Simulation summary

## cubic intermetallic Rh3Sn (Pm-3m)
r²SCAN results
volume: 15.1 Å³ per atom

## MgSi2Se5 (C2/m)
r2SCAN+rVV10 results
volume: 25.9 Å³ per atom

## monoclinic bismuth zinc titanate (Cm)
r2SCAN+D4 results
volume: 16.2 Å³ per atom

## rhombohedral Mn3TiHfSiH3 (R3m)
PBEsol results
volume: 9.6 Å³ per atom

## rhombohedral Be3SiB2 (R-3m)
r²SCAN results
volume: 9.1 Å³ per atom

## orthorhombic zinc ruthenium oxide (Zn3RuO5) (Pmma)
r²SCAN results
volume: 11.2 Å³ per atom

## trigonal cobalt iron indium oxide (CoFeIn2O6) (P3m1)
r2SCAN+U results
volume: 11.5 Å³ per atom

## orthorhombic silver tantalum niobium telluride (Ag2TaNbTe5) (Fmmm)
r2SCAN+rVV10 results
volume: 26.6 Å³ per atom

## monoclinic copper scandium oxide (CuSc3O5) (P21/m)
r²SCAN results
volume: 11.6 Å³ per atom

## rhombohedral intermetallic W6Mn23 (R-3m)
r²SCAN results
volume: 13.2 Å³ per atom

## orthorhombic titanium (Ibam), spin polarization neglected
r²SCAN results
volume: 17.3 Å³ per atom
observed: Ti (P63/mmc): volume 17.66 Å³/atom (diffraction)

## Fe2W2O9 (Cmc21)
r2SCAN+U results
volume: 14.3 Å³ per atom

## orthorhombic Fe32AsSe8S23 (Cmm2)
r²SCAN results
volume: 20.2 Å³ per atom

## trigonal yttrium copper zinc arsenide (YCuZnAs2) (P3m1)
r²SCAN results
volume: 19.5 Å³ per atom

## orthorhombic aluminum titanium selenide (AlTiSe3) (P212121)
r2SCAN+U+rVV10 results
volume: 22.6 Å³ per atom

## cubic manganese titanium germanide (Mn2TiGe) (Fm-3m)
r²SCAN results
volume: 14.0 Å³ per atom